Compound, Symmetry, System, Theory, Remark, Atomic volume [Å^3/atom], lab value
Tl₂Te₅, C2/m, -, PBEsol, -, 33, -
cobalt distannide, I4/mcm, "ε_[001] = -2.25%, uniaxial", optB88-vdW, -, 19, unstrained CoSn2 (I4/mcm): volume = 18.42 Å³/atom (diffraction)
Al₂SbBi, P-4m2, -, PBEsol, -, 31, -
rock-salt calcia, -, "ε_[110] = +2.4%, uniaxial", rigid-ion Morse (force field), -, 14, "unstrained CaO (Fm-3m): volume = 13.97 Å³/atom (293 K, diffraction)"
SrAgTeCl, P4/nmm, -, TPSS, -, 27, -
Al6N5Sb, R3, -, r2SCAN0, -, 12, -
AlAu₇, P2/m, -, r2SCAN, -, 17, -
CaCdOS, P6₃mc, "ε_[0001] = +0.5%, uniaxial", HSE06, -, 20, -
SnPt₃Te₈, P-3m1, (0001) in-plane biaxial strain of +2%, rev-vdW-DF2, -, 27, -
C₁₂H₁₀Cl₂HgN₂O₄, P-1, -, r2SCAN+D3(BJ)-ATM, -, 11, "volume = 11.63 Å³/atom (298 K, diffraction)"
La₃Zn₂Cd₄, C2/m, -, SevenNet-0 (machine-learned potential), -, 26, -
Hf₅Cr, Cmmm, -, PBEsol, -, 20, -
HfPtS₄, I4₁md, -, PET-MAD-S 1.6 (machine-learned potential), -, 20, -
WMoO₆, P3m1, -, PBEsol, -, 14, -
CoPt, P-3m1, -, EAM (force field), -, 13, CoPt (P4/mmm): volume = 13.34 Å³/atom (diffraction)
Zr₂TiRh₃, Immm, -, PBEsol, -, 17, -
HfZrI₄Cl₂, C2, (001) in-plane biaxial strain of -2%, r2SCAN+D3(BJ), -, 34, -
FrLi₃S₂, P-3m1, -, vdW-DF2, -, 34, -
silver orthoarsenate, P-43n, -, r2SCAN, -, 14, volume = 14.31 Å³/atom (diffraction)
germyl chloride, Cmc2₁, under an applied pressure of 4 GPa, rev-vdW-DF2, -, 13, -
In₂GaBP₄, Amm2, -, r2SCAN, -, 20, -
Cd2Sn2HgTe5, Cm, -, r2SCAN, -, 30, -
Zn5In2S8, I-4m2, -0.8% uniaxial strain along [110], PBEsol, -, 21, -
ScMg₅, Cm, under an applied pressure of 1 GPa, r2SCAN, -, 22, -
FeCo2Ga, Fm-3m, at 3 GPa, BEEF-vdW, -, 12, FeCo2Ga (Fm-3m) at ambient pressure: volume = 11.80 Å³/atom (diffraction)
CdGaBiSe, R3m, -, r2SCAN, -, 30, -
C₁₆H₄Cl₄N₄, P-1, -, r2SCAN+D3(BJ), -, 13, "volume = 12.89 Å³/atom (296 K, diffraction)"
Mg₃CdZn₃O₇, R3m, (0001) in-plane biaxial strain of -1.2%, MACE-MPA-0 (machine-learned potential), -, 13, -
NbNiPt, Pma2, -, r2SCAN, -, 15, -
LiNbO3-type ZnTiO3, R3c, -, rigid-ion Morse (force field), -, 10, -
C₁₆H₂₄Cl₄CuN₂, C2, -, HSE06+D3, -, 11, "volume = 11.23 Å³/atom (293 K, diffraction)"
neptunium(III) iodide, P6₃/m, -, r2SCAN, not the ground state, 39, -